First-principles data

formula; space group; functional; result; experiment
Mn5NiAc6O18; P-3, No. 147; r2SCAN+U; net moment 0.70 μB per atom; -
SnAg2K2S4; Fddd, No. 70; HSE06; theoretical band gap 2.56 eV; SnAg2K2S4 (orthorhombic): band gap = 2.66 eV
CsCdBr3; Cmcm; HSEsol; volume 38.0 Å³ per atom; CsCdBr3 (P63mc): volume = 34.87 Å³/atom (293 K, diffraction)
FeNiF6; P21/c, No. 14; r2SCAN+U; volume 11.9 Å³ per atom; -
GdBiCr2O6; Pmc21; r2SCAN; volume 11.4 Å³ per atom; -
Li2HfN2; P42/nnm; r2SCAN; "density 6.66 g/cm³; cohesive energy 4.82 eV/atom"; -
CrMnTlF6; F-43m, No. 216; PBE; "largest atomic moment 4.16 μB; magnetisation 0.68 T; lead of parallel spins over the best other order 13 meV per magnetic atom"; -
Na3SbF6; C2/m, No. 12; r2SCAN; "density 3.34 g/cm³; energy above competing phases 79 meV/atom; cohesive energy 3.84 eV/atom"; -